Simulation summary

Compound; Space group; Case; Functional; Remark; Calculated energy band gap [eV]; observed
orthorhombic ordered Hg0.5Zn0.5S; #33; -; DD-RSH-CAM; -; 2.16; -
tetragonal PbO; #87; +2.4% shear strain between [100] and [001]; HISS; doubtful: the k-points may have missed a band edge, or a crossing of bands; 2.42; PbO (P4/nmm): band gap = 1.94 eV (an indirect gap, at 300 K, by optical absorption, on a single crystal)
orthorhombic Sn; #63; -; N12-SX; -; 0.36; Sn (α): band gap = 0.0 eV (300 K, direct)
Cs3RbTl2In2Te4; Pm; -; DD-r²SCANH; -; 2.00; -
Sr2SnO4; P21/m; on the lattice of Sr2GeO4; DD-r²SCANH; -; 5.94; unstrained Sr2SnO4 (Cmce): optical gap = 4.6 eV (roughly, at an unstated temperature, by optical absorption)
Mo2VSi6; C222; -; HSE06; -; 0.00; -
Li6YLuAs4; C2/m; -; DD-RSH-CAM+SOC; -; 0.54; -
HfV3Ga2C2; P3m1; on the lattice of HfV3Al2C2; r²SCAN+SOC; -; 0.00; -